First-principles data

We ran PBE0 on orthorhombic perovskite strontium hafnium oxide (Pnma, orthorhombic) and found that its formation enthalpy is -3.5 eV/atom. When it is measured, the formation enthalpy is -1784 kJ/mol, or -3.697 eV/atom (298 K, Kubaschewski's thermochemical tables).